Computed values

PET-OMat-S (machine-learned potential) predicts that PdNiGeSi (Pmn21) has a bulk modulus of 135 GPa.
PBE+D3(BJ) predicts that InGaS<sub>2</sub> (R3m, #160) has a bulk modulus of 32 GPa.
optB88-vdW predicts that TaReS<sub>4</sub> (P-6m2, #187) has a bulk modulus of 59 GPa.
PET-OMAD-S (machine-learned potential) gives TiWO<sub>5</sub> (Pmc2<sub>1</sub>, #26) a bulk modulus of 17 GPa.
MACE-MPA-0 (machine-learned potential) predicts that Cu<sub>4</sub>In<sub>3</sub>AlO<sub>8</sub> (P2/m, #10) has a bulk modulus of 126 GPa.
SevenNet-l3i5 (machine-learned potential) gives SnGeC14 (P-4m2) a bulk modulus of 248 GPa.
PBEsol predicts that Y3PbC (Pm-3m) has a bulk modulus of 85 GPa.
PET-OMat-S (machine-learned potential) gives ZrTi<sub>4</sub>V<sub>2</sub>N<sub>7</sub> (R3m, #160) a bulk modulus of 272 GPa.
Experimentally, C (diamond, Fd-3m) has a bulk modulus of 442 GPa. GFN1-xTB (tight binding) predicts that rhombohedral graphite (C) (R-3m, #166) (starting from the C2/m structure) has a bulk modulus of 181 GPa.
MACE-MPA-0 (machine-learned potential) gives CdHgSeTe (I-4m2, #119) a bulk modulus of 36 GPa.
PBE gives CsCl-type LiAg (Pm-3m) a bulk modulus of 42 GPa.
vdW-DF-cx predicts that Sc<sub>3</sub>La (Fm-3m, #225) has a bulk modulus of 51 GPa.
MACE-MPA-0 (machine-learned potential) gives Sn<sub>2</sub>Si<sub>3</sub>C<sub>5</sub> (R3m, #160) a bulk modulus of 100 GPa.
PBEsol predicts that Ga<sub>3</sub>PBi<sub>2</sub> (Imm2, #44) has a bulk modulus of 51 GPa.
LDA predicts that YIn<sub>2</sub>N<sub>3</sub> (P-3m1, #164) has a bulk modulus of 186 GPa.
PET-MAD-S 1.6 (machine-learned potential) predicts that In<sub>3</sub>Ga<sub>2</sub>N<sub>5</sub> (C2/m, #12) has a bulk modulus of 206 GPa.
MACE-MPA-0 (machine-learned potential) gives CoIrGeSi (Pmn2<sub>1</sub>, #31) (remark: doubtful: it relaxed to a cell whose proportions differ from the given one's by over 8%) a bulk modulus of 173 GPa.
PET-OMat-S (machine-learned potential) gives VNi<sub>3</sub>GeSi<sub>3</sub> (Pm, #6) a bulk modulus of 139 GPa.
PBEsol predicts that half-Heusler NbFeSb has a bulk modulus of 184 GPa.
GFN1-xTB (tight binding) gives Ga<sub>2</sub>PAs (P-4m2, #115) (constrained to the Al<sub>2</sub>PAs lattice) a bulk modulus of 92 GPa.
MACE-MPA-0 (machine-learned potential) gives Ta5VN3 (Cm) a bulk modulus of 294 GPa.
SevenNet-l3i5 (machine-learned potential) gives Sn<sub>5</sub>Ge<sub>4</sub>Si (R3m, #160) a bulk modulus of 48 GPa.
In the lab, Ag (Fm-3m) shows a bulk modulus of 103.6 GPa (single crystal, from (C11+2C12)/3, ultrasonic). PET-OMat-S (machine-learned potential) predicts that face-centered cubic Ag has a bulk modulus of 88 GPa.
In the lab, NbP (I41md) shows a bulk modulus of 207 GPa (synchrotron XRD in a diamond anvil cell). r2SCAN gives NbP (I4<sub>1</sub>md, #109) a bulk modulus of 196 GPa.
PET-MAD-S 1.6 (machine-learned potential) gives InGaAlP3 (P3m1) a bulk modulus of 74 GPa.
PBEsol predicts that CdZnSSe (P3m1, #156) has a bulk modulus of 63 GPa.
MACE-MPA-0 (machine-learned potential) gives In<sub>2</sub>Al<sub>2</sub>P<sub>3</sub>As (Pm, #6) a bulk modulus of 78 GPa.
Experimentally, ZnO (Fm-3m) has a bulk modulus of 191 GPa (powder, 300 K, X-ray P-V-T Birch-Murnaghan fit). PBEsol+D3 gives B1 ZnO a bulk modulus of 205 GPa.
PW91 gives Li<sub>3</sub>In (Fm-3m, #225) a bulk modulus of 25 GPa.
PBEsol gives RbLiTa<sub>2</sub>O<sub>6</sub> (Fm-3m, #225) a bulk modulus of 205 GPa.
PBE gives Ba2ZrSnO6 (P4/mmm) a bulk modulus of 143 GPa.
PET-OMat-S (machine-learned potential) predicts that Mg<sub>2</sub>GeSiN<sub>4</sub> (Pc, #7) has a bulk modulus of 157 GPa.